{"compound": "AlGa2PAs2", "space_group": "Imm2", "method": "GGA-PBEsol", "cell volume per atom [Å³ per atom]": 21.9}
{"compound": "Mg5ZnO6", "space_group": "Cmmm", "system": "under 4 GPa pressure", "method": "rigid-ion Morse (force field)", "cell volume per atom [Å³ per atom]": 9.2}
{"compound": "B2 PdMn", "space_group": "Pm-3m", "method": "GGA-PBEsol", "remark": "not the ground state", "cell volume per atom [Å³ per atom]": 14.5, "measured": "volume = 15.63 Å³/atom (diffraction)"}
{"compound": "LiFeF3", "space_group": "P213", "method": "MACE-MPA-0 (machine-learned potential)", "cell volume per atom [Å³ per atom]": 11.5}
{"compound": "Ru2MoSi6", "space_group": "Immm", "method": "GGA-PBE", "cell volume per atom [Å³ per atom]": 13.5}
{"compound": "CsTe2O6", "space_group": "Fd-3m", "method": "MACE-MPA-0 (machine-learned potential)", "cell volume per atom [Å³ per atom]": 16.4, "measured": "volume = 15.27 Å³/atom (233 K, diffraction)"}
{"compound": "BaSrTi2O6", "space_group": "P4/mmm", "method": "GGA-PBEsol", "cell volume per atom [Å³ per atom]": 12.2}
{"compound": "BaLa3Sb3S", "space_group": "P-6m2", "method": "PET-OMat-S (machine-learned potential)", "cell volume per atom [Å³ per atom]": 40.0}
{"compound": "Pd8Ta3Si", "space_group": "P-6m2", "method": "SevenNet-0 (machine-learned potential)", "cell volume per atom [Å³ per atom]": 15.7}
{"compound": "TaWCo6", "space_group": "P-6m2", "system": "under biaxial strain of +1% in the (10-10) plane", "method": "MACE-MPA-0 (machine-learned potential)", "cell volume per atom [Å³ per atom]": 12.1}
{"compound": "SrAl2ZrO6", "space_group": "R32", "system": "under 6 GPa pressure", "method": "GGA-PBE", "cell volume per atom [Å³ per atom]": 10.1}
{"compound": "Cu", "space_group": "Fm-3m", "method": "revTPSS", "cell volume per atom [Å³ per atom]": 11.2, "measured": "volume = 11.58 Å³/atom (diffraction)"}
{"compound": "Mn3Co", "space_group": "P4/mmm", "method": "GGA-PBEsol", "remark": "doubtful", "cell volume per atom [Å³ per atom]": 11.1}
{"compound": "CuAuTe", "space_group": "Cmcm", "method": "GGA-PBEsol", "cell volume per atom [Å³ per atom]": 21.7}
{"compound": "hexagonal close-packed V", "method": "GGA-PBEsol", "cell volume per atom [Å³ per atom]": 13.3, "measured": "V (Im-3m): volume = 13.89 Å³/atom (diffraction)"}
{"compound": "MgZn5O6", "space_group": "R3", "method": "rigid-ion Morse (force field)", "cell volume per atom [Å³ per atom]": 11.7}
{"compound": "CsCl-type CoSi", "space_group": "Pm-3m", "system": "under biaxial strain of +3.6% in the (111) plane", "method": "GGA-PBE", "cell volume per atom [Å³ per atom]": 11.2}
{"compound": "Cd2TiGeO6", "space_group": "R3", "method": "MACE-MPA-0 (machine-learned potential)", "cell volume per atom [Å³ per atom]": 12.1}
{"compound": "SnCdSSe", "space_group": "Pm", "system": "-3% biaxial strain in the (001) plane", "method": "rev-vdW-DF2", "cell volume per atom [Å³ per atom]": 23.1}
{"compound": "Cr2OSe", "space_group": "P-4m2", "method": "LDA", "remark": "not the ground state", "cell volume per atom [Å³ per atom]": 14.7}
{"compound": "ordered NiGe0.25Si0.75", "space_group": "Pm", "system": "uniaxial [100] strain of +1%", "method": "SevenNet-0 (machine-learned potential)", "cell volume per atom [Å³ per atom]": 12.6}
{"compound": "1T-TiSe2", "method": "optB88-vdW", "cell volume per atom [Å³ per atom]": 22.7, "measured": "volume = 21.80 Å³/atom (diffraction)"}
{"compound": "ZrTiSe4", "space_group": "P2/m", "method": "r²SCAN+D3(BJ)", "cell volume per atom [Å³ per atom]": 23.7, "measured": "volume = 23.13 Å³/atom (diffraction)"}
{"compound": "In2GaAlSb4", "space_group": "P3m1", "system": "-1.2% biaxial strain in the (0001) plane", "method": "GGA-PBEsol", "cell volume per atom [Å³ per atom]": 31.1}
{"compound": "zinc-blende CdS", "system": "uniaxial [001] strain of -3%", "method": "r²SCAN", "cell volume per atom [Å³ per atom]": 25.3, "measured": "unstrained CdS (F-43m): volume = 24.81 Å³/atom (diffraction)"}
{"compound": "ordered Zr0.5Ti0.5N", "space_group": "Cm", "method": "PET-OMat-S (machine-learned potential)", "cell volume per atom [Å³ per atom]": 11.0}
{"compound": "CsCl-type CsI", "space_group": "Pm-3m", "system": "at 8 GPa", "method": "r²SCAN", "cell volume per atom [Å³ per atom]": 36.3, "measured": "CsI (Pm-3m) at ambient pressure: volume = 47.62 Å³/atom (diffraction)"}
{"compound": "RuAl2", "space_group": "Fddd", "method": "PET-MAD-S 1.6 (machine-learned potential)", "cell volume per atom [Å³ per atom]": 13.8}
{"compound": "BiSe3", "space_group": "P4/mmm", "method": "PBE+D3(BJ)", "cell volume per atom [Å³ per atom]": 25.4}
{"compound": "bcc Sb", "method": "PBE+D3(BJ)", "cell volume per atom [Å³ per atom]": 25.7, "measured": "Sb (R-3m): volume = 29.99 Å³/atom (78 K, diffraction)"}
{"compound": "Cr3MnSi4", "space_group": "R3", "method": "MACE-MPA-0 (machine-learned potential)", "cell volume per atom [Å³ per atom]": 12.4}
{"compound": "WMoS2Se2", "space_group": "P-6m2", "system": "uniaxial [1-100] strain of +2%", "method": "GFN1-xTB (tight binding)", "cell volume per atom [Å³ per atom]": 18.5}